With DFT (PBE), we obtain for ordered Cd0.5Zn0.5Se in R-3m, No. 166 (remark: doubtful) a mean density of states in a window of roughly ±0.2 eV centred on E_F of 0.223 states/eV per atom.
With DFT (PBEsol), we obtain for ordered Ta0.5Nb0.5C in P-6m2, No. 187 a mean density of states in a window of roughly ±0.2 eV centred on E_F of 0.210 states/eV per atom.
Calculations on LaFe4P12 in Im-3, No. 204 with DFT (PBE) (remark: doubtful: it includes the strain energy of another functional's geometry) yield a ΔH_f of -0.58 eV per atom.
With DFT (PBE), we obtain for wurtzite InAs (+2% biaxial strain in the (0001) plane, other dimensions held) (remark: without LO-TO splitting) a highest optical phonon frequency at Γ of 186 cm⁻¹. As measured, InAs (P63mc) has a highest zone-centre phonon of 217.2 cm⁻¹ (nanostructure, 78 K, Raman scattering).
With revPBE, we obtain for SiC in P63/mmc, No. 194 a mean density of states in a window of roughly ±0.2 eV centred on E_F of 0.117 states/eV per atom.
Calculations on BaAl2TiO6 in R32, No. 155 with SevenNet-0+D3(BJ) (machine-learned potential) yield a wavenumber of the lowest-lying optical phonon at the Brillouin zone centre (negative if imaginary) of -300.2 cm⁻¹.
Calculations on BaSrTiSnO6 in Pmmm (at 5 GPa) with DFT (PBE) (remark: without LO-TO splitting) yield a highest optical phonon frequency at Γ of 765 cm⁻¹.
With HSE06@PBE, we obtain for Si2GeO6 in C222, No. 21 (+2.4% biaxial strain in the (100) plane, other dimensions held) a calculated E_gap of 5.97 eV.
With optB88-vdW, we obtain for Ti2AlN3 in P63mc, No. 186 a mean density of states in a window of roughly ±0.4 eV centred on E_F of 0.425 states/eV per atom.
Calculations on MnGeO3 in R3c, No. 161 (at 5 GPa) with PBEsol+U (remark: not the ground state) yield a largest local spin magnetic moment μ_spin of 4.626 Bohr magnetons. Measurements on MnGeO3 (orthopyroxene (enstatite type), Pbca) at ambient pressure find an ordered moment of 4.37 μB (for Mn, 1.1 K, first Mn sublattice, neutron diffraction).
With PET-MAD-S 1.6 (machine-learned potential), we obtain for HfTi2N3 in P-3m1 a wavenumber of the lowest-lying optical phonon at the Brillouin zone centre (negative if imaginary) of 129.9 cm⁻¹.
With DFT-LDA, we obtain for Ga2TeSe in R3m a Voigt–Reuss–Hill shear modulus of 17.78 GPa, a Young's modulus (Voigt–Reuss–Hill average) of 44.59 GPa, a C11 of 89.40 GPa, a C12 of 22.64 GPa and a C13 of 13.30 GPa.